Calculated properties

Calculations on monoclinic Ni2AuCuPb4 (P2/m, No. 10) with SOGGA yield a mean density of states in a window of roughly ±0.4 eV centred on EF of 0.554 states/eV per atom.
Calculations on the (10-11) surface of rhombohedral Al (aluminium) (R-3m, No. 166) (12.2-Å-thick slab) with r2SCAN yield a surface energy of 0.9 J/m^2. In experiments on Al (Fm-3m), the mean surface energy is 1.14 J/m² (at 23-32% of melting temperature, possibly oxidized surface, void annealing).
With PBEsol, we obtain for rhombohedral Rh3Cu (R-3m, No. 166) a formation energy per atom of 0.0 eV/atom.
Calculations on SrCu2O2 (I41/amd) with HSE06 yield a lattice parameter a of 5.499 angstrom and a c-axis lattice parameter of 9.790 angstrom. In experiments on SrCu2O2 (I41/amd), a = 5.469, c = 9.826 Å (powder).
Calculations on Mn substituting for Zr (site 1 of 3) in Zr6NbC7 (R-3m) (1 in 18) with PBEsol yield a substitution energy of 3.8 eV.
With PBEsol, we obtain for a vanadium-for-tantalum substitution (site 2 of 2) in hexagonal Ta4GaGeC2 (P-6m2, No. 187) (1-in-16 replacement) a mean density of states in a window of roughly ±0.4 eV centred on EF of 0.412 states/eV per atom.
Calculations on neutral In_Pd in tetragonal HfPd2In (P4/mmm, No. 123) (32-atom host supercell, chemical potentials taken from the elemental phases) with r2SCAN yield a formation energy E_f of 1.5 eV.
Calculations on P_N (site 1 of 4) in monoclinic GeSiN2O (Pc, No. 7) (1-in-16 replacement) with DSH yield a theoretical maximum gap around the Fermi energy of 4.381 eV and a theoretical energy gap between occupied and unoccupied states of 4.381 eV.
With HSE06+D3(BJ), we obtain for orthorhombic NbWSSe3 (Pmn21, No. 31) (remark: doubtful: it includes the strain energy of another functional's geometry) a formation energy per atom of -0.9 eV/atom.
Calculations on Cl_Br (next to 3 Mn) in rhombohedral MnFeBr4 (R-3m, No. 166) (1-in-16 replacement) with r2SCAN (remark: doubtful: the cells may be in different spin or electronic states, so their differences needn't come from the stated change) yield a mean density of states in a window of roughly ±0.4 eV centred on EF of 0.243 states/eV per atom.
With MS2, we obtain for Se_B in AlB2-type tantalum diboride (P6/mmm, No. 191) (1-in-16 replacement) a mean density of states in a window of roughly ±0.4 eV centred on EF of 0.357 states/eV per atom.
With r2SCAN, we obtain for a neutral Ir-on-Al antisite in Ir7Al (Fm-3m) (32-atom cell, Al-rich) a formation energy E_f of 2.3 eV.